In experiments on unstrained LiNbO3 (R3c), the band gap is 3.97 eV (optical absorption edge). GW (G0W0 from HSE06) gives ilmenite-type LiNbO3 in No. 148 (under uniaxial strain of +1.5% in the [1-100] direction) a calculated Eg of 6.3 eV.
PBEsol+DMFT gives Co2FePd in No. 129 a calculated Eg of 0.0 eV.